(102)-oriented MgNi2Si2 surface [#139], no spin by r²SCAN → work function 4.31 eV
Mn2GaC MAX phase [#194] by r²SCAN, by a search for non-collinear orders → net magnetisation with non-collinear spins allowed 0.00 μB per formula unit
rock-salt MnO [Fm-3m] by HSE → computed E_g (direct) 3.61 eV, mass density 5.43 g/cm3, decomposition energy ΔE_d (compound minus competing phases) 27 meV/atom [experimental value: density 5.37 g/cm³ (296 K)]
Ti2Ni [Fd-3m] by r²SCAN → V/N 14.8 Å³ per atom [experimental value: volume 15.11 Å³/atom (diffraction)]
(120)-oriented Ni2GeP surface [#57], no spin by r²SCAN → work function 5.02 eV
ErNbN2 [#194] by HSE (remark: 4f levels left out) → computed bandgap energy 0.48 eV
(01-16)-oriented Mn2Fe7 surface [#164] by r²SCAN → work function 4.03 eV
(110)-oriented Li2CaI4 surface [#65] by r²SCAN+rVV10 → IP 6.04 eV